Computed values

compound, space group, theory, remark, result, observed
Na3SeS2(10-11) surface, P-62m, r2SCAN+rVV10, -, surface energy 0.41 J/m2, -
Sc9Al, Amm2, DFT (r2SCAN), -, bulk modulus 58 GPa, -
Be2TiN2, P-3m1, DFT (r2SCAN), -, energy of formation -1.23 eV/atom, -
Zn4Te3Se, P-43m, DD-r2SCANH with spin-orbit coupling, -, calculated band gap 2.10 eV, -
Li2VF6, R-3, r2SCAN+rVV10, the magnetic order is undecided, largest atomic moment 0.75 μB; magnetisation 0.12 T; lead of parallel spins over the best other order 0.0 meV per magnetic atom, -
HgBe4S5(210) surface, I-4, r2SCAN+rVV10, -, ionization energy 6.60 eV, -
Ta4BeSi3As4, P-4m2, DFT (r2SCAN), -, density 9.78 g/cm³; energy above competing phases 62 meV/atom; cohesive energy 5.53 eV/atom; states at Fermi level 0.27 per eV per atom, -
LiCu2Cd4Ga3Se10, C2, DFT (r2SCAN), -, volume 24.8 Å³/atom, -
CsCl-type LiAu, Pm-3m, DFT (r2SCAN), -, density 11.44 g/cm³; energy above competing phases -32 meV/atom; cohesive energy 3.03 eV/atom; states at Fermi level 0.22 per eV per atom, -
Ca4GeSeS4, C2/m, r2SCAN+rVV10, -, density 3.21 g/cm³; energy above competing phases 26 meV/atom; cohesive energy 4.80 eV/atom, -
CaV4O9, P4/n, hybrid DFT (HSE06), -, volume 12.6 Å³/atom, volume = 12.42 Å³/atom (diffraction)
Zr16N17, P-3m1, DFT (r2SCAN), -, bulk modulus 217 GPa, -